DFT results

At the DFT-HSE06 level, Pt3Ag2Cu2 [C2/m] (on the lattice of Co3Ag2Cu2) shows a calculated band gap Eg of 0.00 eV.
At the rev-vdW-DF2 level, TaCl4 [C2/m] shows an atomic volume of 24.1 Å3/atom. Measurements on TaCl4 (C2/m) find a volume of 24.57 Å³/atom (diffraction).
According to v2-sregTM, hexagonal Ta2N [P-31m] has a mean density of states in a window of roughly ±0.2 eV centred on EF of 0.340 states/eV per atom.
According to WC, GaAl4N5 [I4/m] has an electron effective mass m* of 0.45 m0.